V4CrMn (P4/mmm, No. 123)
functional: DFT (r2SCAN)
average volume per atom: 12.3 Å^3/atom

SrTiO3 (P21/m, No. 11), uniaxial strain ε = +3% along [001]
functional: PET-MAD-S 1.6+D3(BJ) (machine-learned potential)
average volume per atom: 16.4 Å^3/atom
experimental value: unstrained SrTiO3 (Pm-3m): volume = 11.85 Å³/atom (diffraction)

CsYZnSe3 (Cmcm, No. 63)
functional: PET-OMAD-S (machine-learned potential)
average volume per atom: 29.1 Å^3/atom
experimental value: volume = 29.82 Å³/atom (153 K, diffraction)

Nb2PdSi2 (Immm), +0.75% uniaxial strain along [100]
functional: DFT (r2SCAN)
average volume per atom: 15.3 Å^3/atom

LaScNi2Sn2 (P-3m1)
functional: HISS
average volume per atom: 20.7 Å^3/atom

GeSi10C (P3m1, No. 156), (0001) biaxial strain, ε = -1%
functional: DFT-LDA
average volume per atom: 17.8 Å^3/atom

Cs5CuSb2 (R-3m, No. 166)
functional: r2SCAN+D3(BJ)
average volume per atom: 43.5 Å^3/atom

Ti3N2 (R3m, No. 160)
functional: DFT (PBEsol)
average volume per atom: 11.0 Å^3/atom

Ga3C (R-3m)
functional: BEEF-vdW
average volume per atom: 15.3 Å^3/atom

RbAgTe (P63/mmc, No. 194)
functional: DFT (PBEsol)
average volume per atom: 33.4 Å^3/atom

AuAlS2 (R-3m, No. 166), (0001) biaxial strain, ε = +2%
functional: DFT (r2SCAN)
average volume per atom: 20.0 Å^3/atom

LaLuO3 (Pnma)
functional: PET-MAD-S 1.6 (machine-learned potential)
average volume per atom: 14.4 Å^3/atom

LiNiBr4 (I-4, No. 82)
functional: DFT-LDA
average volume per atom: 25.2 Å^3/atom

ordered Sn0.5Ge0.5 (Imm2, No. 44)
functional: LC-ωPBE
average volume per atom: 26.8 Å^3/atom

XA-type Fe2CoSi, (001) biaxial strain, ε = +1.5%
functional: DFT (r2SCAN)
average volume per atom: 10.9 Å^3/atom

Be2CuAlS4 (I-42m)
functional: PET-MAD-S 1.6 (machine-learned potential)
average volume per atom: 16.4 Å^3/atom

Ni2Ge (P63/mmc), +1% biaxial strain in the (0001) plane
functional: hybrid DFT (HSE06)
average volume per atom: 11.6 Å^3/atom

GaAl3N3As (R3m, No. 160)
functional: DFT (r2SCAN)
average volume per atom: 13.1 Å^3/atom

Y2Zr2O7 (C2/m, No. 12)
functional: DFT (r2SCAN)
average volume per atom: 16.3 Å^3/atom

LaMn2Ge2N (Cmmm), -2% biaxial strain in the (001) plane
functional: HSE03
average volume per atom: 16.5 Å^3/atom

NaAg2Cl3 (I4/mmm, No. 139)
functional: HSEsol
average volume per atom: 20.8 Å^3/atom

stannite Cu2HgGeS4 (I-42m, No. 121)
functional: HSE12s
average volume per atom: 20.3 Å^3/atom
experimental value: volume = 19.84 Å³/atom (diffraction)

MgZr2Rh (P4mm, No. 99)
functional: DFT (r2SCAN)
average volume per atom: 19.7 Å^3/atom

γ-Ge3N4 (Fd-3m), -1.5% uniaxial strain along [111]
functional: PBEsol+D3(BJ)
average volume per atom: 9.7 Å^3/atom

In7Sn2 (P-31m, No. 162), (11-20) biaxial strain, ε = -0.8%
functional: DFT (PBEsol)
average volume per atom: 25.6 Å^3/atom

TaNb2V3Mn6 (Cmmm, No. 65)
functional: MACE-MPA-0 (machine-learned potential)
average volume per atom: 13.2 Å^3/atom

Mg2AgGaTe4 (I-42m, No. 121), uniaxial strain ε = +4.5% along [001]
functional: HISS
average volume per atom: 32.3 Å^3/atom

YNi3Cu2 (P6/mmm, No. 191)
functional: hybrid DFT (HSE06)
average volume per atom: 13.9 Å^3/atom

ordered Ga0.625Al0.375Te0.125Se0.875 (P3m1, No. 156), (0001) biaxial strain, ε = -2.25%
functional: rVV10
average volume per atom: 25.6 Å^3/atom

Sn2CuIn (P4/mmm, No. 123)
functional: vdW-DF-cx
average volume per atom: 22.7 Å^3/atom

C11b Ti2Pd, uniaxial strain ε = -2.25% along [100]
functional: PET-OMAD-S (machine-learned potential)
average volume per atom: 15.5 Å^3/atom
experimental value: unstrained Ti2Pd (I4/mmm): volume = 16.00 Å³/atom (diffraction)

B20-type MnGe, external pressure of 10 GPa
functional: DFT (PBEsol)
average volume per atom: 11.9 Å^3/atom